Computed values

crystal; symmetry; system; functional; remark; result; experimental value
LaAlSi; I41md; -; GGA-PBEsol; -; softest optical mode frequency at q = 0 (negative if unstable) 111.5 1/cm; -
AlAs2Ga3P2; No. 160; +2% (11-20) biaxial strain; GGA-PBEsol; -; softest optical mode frequency at q = 0 (negative if unstable) 54.46 1/cm; -
In4N3P; No. 8; -; GGA-PBEsol; -; softest optical mode frequency at q = 0 (negative if unstable) 54.69 1/cm; -
CdSe2TeZn2; No. 156; -; GGA-PBEsol; -; softest optical mode frequency at q = 0 (negative if unstable) 29.44 1/cm; -
Ag5Al; No. 123; -; PET-OMAD-S (machine-learned potential); -; softest optical mode frequency at q = 0 (negative if unstable) 56.21 1/cm; -
HgPb2S4Zn; No. 111; -; r2SCAN meta-GGA; -; softest optical mode frequency at q = 0 (negative if unstable) 29.33 1/cm; -
tetragonal BaO2; -; applied [001]–[110] shear of +3%; r2SCAN meta-GGA; -; softest optical mode frequency at q = 0 (negative if unstable) 169.2 1/cm; -
PdS2Ti; No. 187; -; HSE06 hybrid DFT; -; softest optical mode frequency at q = 0 (negative if unstable) 90.61 1/cm; -
BrCaClH4O2; No. 8; -; GGA-PBEsol; -; "softest optical mode frequency at q = 0 (negative if unstable) 37.65 1/cm; ⟨ε∞⟩ 2.442; static refractive index n(0) averaged over directions 1.563"; -
O5Ta2; No. 59; -; r2SCAN meta-GGA; -; "softest optical mode frequency at q = 0 (negative if unstable) 26.93 1/cm; mean phonon thermal conductivity κph at a temperature of 300 K 12.46 W/mK; orientation-averaged phonon thermal conductivity at 300 K for isotopically pure material 12.47 W/mK"; O5Ta2 (phase not stated): thermal conductivity = 0.2 W/(m K) (thin film coating, photothermal displacement)
Au2LuO6Sc; No. 10; +4.5% (100) biaxial strain; GGA-PBEsol; -; softest optical mode frequency at q = 0 (negative if unstable) -44.92 1/cm; -
MgCaO2; R-3m; -2.4% biaxial strain in the (0001) plane; DFT-LDA; -; "softest optical mode frequency at q = 0 (negative if unstable) 230.6 1/cm; ⟨ε∞⟩ 3.674; static refractive index n(0) averaged over directions 1.917; refractive index difference ne − no 0.015"; -
Al5CuHf; No. 123; -; GGA-PBEsol; -; "softest optical mode frequency at q = 0 (negative if unstable) 124.1 1/cm; ρph(300 K) in the ab plane 18.32 micro-ohm cm; phonon-limited electrical resistivity ρc at 300 K 20.86 micro-ohm cm; dimensionless electron–phonon coupling λel-ph 0.569; 300 K electron mean free path 6.483 nm"; -
Cu2Sr; No. 191; -; SevenNet-0 (machine-learned potential); -; softest optical mode frequency at q = 0 (negative if unstable) 96.76 1/cm; -
Co5Al3; Im-3m; -; r2SCAN meta-GGA; -; softest optical mode frequency at q = 0 (negative if unstable) 156.3 1/cm; -
Hf2TiZr6Ag3; Cmmm; -; r2SCAN meta-GGA; -; softest optical mode frequency at q = 0 (negative if unstable) 84.03 1/cm; -
Mg3Te2S; Cc; at 1 GPa; GGA-PBEsol; -; "softest optical mode frequency at q = 0 (negative if unstable) 38.77 1/cm; ⟨ε∞⟩ 5.316; static refractive index n(0) averaged over directions 2.306"; -
CsNaO4Os; No. 82; -; GGA-PBEsol; -; softest optical mode frequency at q = 0 (negative if unstable) 69.67 1/cm; -
Sr2PtAgN; P4/mmm; -; GGA-PBEsol; -; "softest optical mode frequency at q = 0 (negative if unstable) 39.35 1/cm; ρph(300 K) in the ab plane 17.52 micro-ohm cm; phonon-limited electrical resistivity ρc at 300 K 5.435 micro-ohm cm; dimensionless electron–phonon coupling λel-ph 0.165; 300 K electron mean free path 18.13 nm"; -
Ge7Si3; No. 160; under biaxial strain of +2% in the (0001) plane, other dimensions fixed; Tersoff (force field); -; softest optical mode frequency at q = 0 (negative if unstable) 62.77 1/cm; -
HfTi4Se10; P-3m1; -; r²SCAN+rVV10; -; softest optical mode frequency at q = 0 (negative if unstable) 14.87 1/cm; -
B8CdTa3; No. 191; -; SevenNet-0 (machine-learned potential); -; softest optical mode frequency at q = 0 (negative if unstable) -131.5 1/cm; -
Hf2Rh3Sc; No. 123; -; PET-OMAD-S (machine-learned potential); doubtful: it relaxed to a cell whose proportions differ from the given one's by over 8%; softest optical mode frequency at q = 0 (negative if unstable) 60.41 1/cm; -
RhPt2Ge2; P-3m1; -; r2SCAN meta-GGA; -; softest optical mode frequency at q = 0 (negative if unstable) 46.16 1/cm; -
As4Cd2PbSn; No. 121; -; r2SCAN meta-GGA; "metallic, and in good metals electrons carry most of the heat; the lattice part leaves out scattering by electrons, so may be too high"; "softest optical mode frequency at q = 0 (negative if unstable) 40.44 1/cm; mean phonon thermal conductivity κph at a temperature of 300 K 8.370 W/mK; lattice thermal conductivity perpendicular to the c axis at 300 K 8.838 W/mK; lattice thermal conductivity in the c direction at 300 K 7.433 W/mK; orientation-averaged phonon thermal conductivity at 300 K for isotopically pure material 8.497 W/mK"; -
Ag3CaGa2; No. 65; +1% (001) biaxial strain; r2SCAN meta-GGA; -; softest optical mode frequency at q = 0 (negative if unstable) 53.05 1/cm; -
HfS4Se6Sn4; No. 156; cell parameters taken from Sn4GeS4Se6; rVV10; -; softest optical mode frequency at q = 0 (negative if unstable) 14.44 1/cm; -
wurtzite ZnSe; P63mc; -3% biaxial strain in the (10-10) plane; PBEsol+D3(BJ); -; "softest optical mode frequency at q = 0 (negative if unstable) 41.17 1/cm; ⟨ε∞⟩ 7.191; static refractive index n(0) averaged over directions 2.682"; unstrained ZnSe (F-43m): electronic permittivity = 5.9, refractive index = 2.41 (infrared)
Ga3Rh2Ru; No. 123; -; GGA-PBEsol; -; softest optical mode frequency at q = 0 (negative if unstable) 83.12 1/cm; -
Nb8AsP7; Cmm2; +1.6% biaxial strain in the (010) plane, other dimensions held; GGA-PBEsol; -; softest optical mode frequency at q = 0 (negative if unstable) 88.62 1/cm; -
BCNi4Sc2Si2; No. 38; -; r2SCAN meta-GGA; -; softest optical mode frequency at q = 0 (negative if unstable) 118.7 1/cm; -
BiCs2F5O; No. 107; -; r2SCAN meta-GGA; -; "softest optical mode frequency at q = 0 (negative if unstable) 40.68 1/cm; ⟨ε∞⟩ 2.221; static refractive index n(0) averaged over directions 1.490; refractive index difference ne − no 0.034"; -